Simulation summary

compound	symmetry	system	theory	remark	result	experiment
Ge2Sn4SiC	Amm2	-1.6% uniaxial strain along [100]	DFT-r2SCAN	-	lowest zone-center optical phonon frequency (negative if imaginary) 47.19 cm-1	-
Ag2Al	Cm, monoclinic	-	HSEsol	-	mean atomic volume 16.3 Å³ per atom	-
Sc2TeSe	R3m, rhombohedral	-	DFT-PBEsol	without LO-TO splitting	ω_max(Γ) 261 cm-1	-
Te4As3PI4	P3m1, trigonal	under uniaxial strain of +2.4% in the [1-100] direction, other dimensions fixed	DFT (LDA)	-	energy difference ΔE with respect to the unstrained lattice 3.825 meV per atom; stress along the uniaxial loading direction (positive for tension) 1.750 GPa	-
B7NP6	I-4m2	-	GW (G₀W₀@PBEsol)	-	calculated band gap Eg 1.12 eV	-
Sc2Si	I4/mcm, tetragonal	-	DFT-PBEsol	without LO-TO splitting	ω_max(Γ) 309 cm-1	-
SbSeBr	P2_1/m, monoclinic	-	HSE06+D3	-	mass density 4.930 g/cm^3; mean nearest-neighbor separation 2.722 angstrom; cell length a 6.356 angstrom; b 4.051 angstrom; cell parameter along the c axis 7.342 angstrom; interaxial angle β in the conventional cell 89.72 deg	SbSeBr (Pnma): density 5.57 g/cm³ (298 K, X-ray)
Mo2CuAl9	P312	-	PET-MAD-S 1.6 (machine-learned potential)	-	mean atomic volume 14.9 Å³ per atom	-
CdMg2O3	P3m1	-	DFT (LDA)	-	mean atomic volume 13.1 Å³ per atom	-
AgCuIn2Se4	I-4, tetragonal	-	DFT-HSE06	-	calculated band gap Eg 0.85 eV	AgCuIn2Se4 (alloy, I-42d): band gap 1.14 eV (film, optical absorption)
W3Mn	Fm-3m	-	SevenNet-l3i5 (machine-learned potential)	-	K0 257 GPa	-
TiRu2Ge	Fm-3m, cubic	applied [110]–[001] shear of +5.4%	rev-vdW-DF2	without LO-TO splitting	ω_max(Γ) 252 cm-1	-
BaZnOSe	P63mc	-	DFT-HSE06	-	calculated band gap Eg 3.09 eV	-
YScAuAg	F-43m	-	PET-OMat-S (machine-learned potential)	-	K0 78 GPa	-
Rb2Ag2SeTe	P-6m2, hexagonal	biaxial ε∥ = -2%, (10-10) plane	DFT-PBEsol	-	mean atomic volume 30.3 Å³ per atom	-
Ag2TiSeTe2	Cmc21	on the lattice of Ag2SnSeTe2	PET-OMat-S (machine-learned potential)	without LO-TO splitting	ω_max(Γ) 275 cm-1	-
NiAgCu2	I-4m2, tetragonal	-	r2SCAN+rVV10	-	D(E) averaged from about 0.2 eV below to about 0.2 eV above EF 0.451 states/eV per atom; average band velocity magnitude at EF 5.986 10⁵ m/s; direction-averaged Drude plasma frequency 6.153 eV; ħω_p,ab 6.050 eV; intraband plasma frequency ωp (E ∥ c) 6.356 eV; directionally averaged resistivity–mean free path product 8.566 10⁻¹⁶ Ω m²	-
BiAlF6	R-3, rhombohedral	under an applied pressure of 12 GPa	DFT-HSE06	-	calculated band gap Eg 6.85 eV	-
MgZnO2	P4/mmm	-1.5% uniaxial strain along [110]	DFT-PBEsol	-	energy difference ΔE with respect to the unstrained lattice 1.498 meV per atom; stress along the uniaxial loading direction (positive for tension) -3.243 GPa	-
LaIr3Cu2	P6/mmm	-	MACE-MPA-0 (machine-learned potential)	-	modulus of rigidity (Hill average) 62.63 GPa; Young's modulus (Voigt–Reuss–Hill average) 167.4 GPa; elastic constant C11 253.4 GPa; elastic constant C12 143.6 GPa; elastic constant C13 113.7 GPa; elastic constant C33 284.6 GPa	-
TiNiSi4	R-3m, rhombohedral	under uniaxial strain of +1.5% in the [11-20] direction, other dimensions fixed	DFT-HSE06	-	D(E) averaged from about 0.2 eV below to about 0.2 eV above EF 0.268 states/eV per atom; energy difference ΔE with respect to the unstrained lattice 2.302 meV per atom; stress along the uniaxial loading direction (positive for tension) 3.387 GPa	-
In3PAsSb	P3m1, trigonal	-	DFT-HSE06	-	calculated band gap Eg 0.00 eV	-
AgIn4AlSe8	P-42m, tetragonal	-	PET-OMAD-S (machine-learned potential)	-	enthalpy of formation -0.51 eV/atom	-
GaAl2As2Sb	Imm2, orthorhombic	biaxial ε∥ = +3.6%, (010) plane	r2SCAN+D4	-	calculated direct band gap 1.155 eV	-